First-principles data

Q: What does DFT-PBEsol give for ordered Hf0.5Zr0.5PdGe [No. 31]?
A: The mean atomic volume is 16.6 Å³ per atom.

Q: What does SevenNet-l3i5 (machine-learned potential) give for UKO3 [No. 221]?
A: The mean atomic volume is 16.2 Å³ per atom.

Q: What does DFT (r2SCAN) give for NiIr3La2 [No. 166]?
A: The mean atomic volume is 18.3 Å³ per atom.

Task: estimate the DFT (r2SCAN) result for GaAl3P3Sb [Cm].
Answer: mean atomic volume 22.5 Å³ per atom

Q: What does hybrid DFT (HSE06) give for wurtzite-stannite HgCu2SiS4?
A: The mean atomic volume is 19.5 Å³ per atom.

In the lab, V2O5 (Pmmn) shows a volume of 12.80 Å³/atom (292 K, diffraction).
Task: estimate the PET-OMat-S (machine-learned potential) result for α-vanadium pentoxide [No. 59] (remark: doubtful: it relaxed to a cell whose proportions differ from the given one's by over 8%).
Answer: mean atomic volume 14.2 Å³ per atom

Task: estimate the DFT-PBEsol result for Al5Co4Nb [No. 123].
Answer: mean atomic volume 12.2 Å³ per atom

Q: What does DFT (r2SCAN) give for SnIn2Pd5CuSb [No. 6]?
A: The mean atomic volume is 18.7 Å³ per atom.